Computed values

CuNiP2O7 [C2] was studied in r²SCAN+U, where its bulk modulus equals 133 GPa. Within r²SCAN+rVV10, La4Sb2O [I4/mmm, #139] is found to have a bulk modulus of 70 GPa. Within r2SCAN, Ca2Ni3 [Cmce, #64] is found to have a bulk modulus of 76 GPa. In experiments on MgCr2O4 (Fd-3m), the bulk modulus is 189.6 GPa (with its pressure derivative fixed at 4, by X-ray diffraction, on a single crystal). Within r²SCAN+U, magnesiochromite (MgCr2O4) is found to have a bulk modulus of 187 GPa. Within r2SCAN, Nb6VCu [I4/mmm] is found to have a bulk modulus of 169 GPa. TaNb4Mo3 [P4/mmm] was studied in r2SCAN, where its bulk modulus equals 213 GPa. SrRhSb2 [Cmcm, #63] was studied in r²SCAN+rVV10, where its bulk modulus equals 72 GPa. Y2MgAu4In [P4/mmm, #123] was studied in r2SCAN, where its bulk modulus equals 96 GPa. ZrTiAs2 [P6_3mc, #186] was studied in r2SCAN, where its bulk modulus equals 126 GPa. ZrNiPt [Cmcm, #63] was studied in r2SCAN, where its bulk modulus equals 197 GPa. Ca2LaAgF8 [I4/mmm, #139] was studied in r2SCAN, where its bulk modulus equals 83 GPa. Ni6SnSi [P4/mmm, #123] was studied in r2SCAN, where its bulk modulus equals 208 GPa. Within r2SCAN, ScNiRhSi3 [I4/mmm] is found to have a bulk modulus of 160 GPa. Fe2Pt9Au [P4/mmm, #123] was studied in r2SCAN, where its bulk modulus equals 241 GPa. SrCaCu2Zn2 [P-3m1] was studied in r2SCAN, where its bulk modulus equals 48 GPa. Within r2SCAN, Zr2NiPdCu2Al2 [P-4m2, #115] is found to have a bulk modulus of 152 GPa.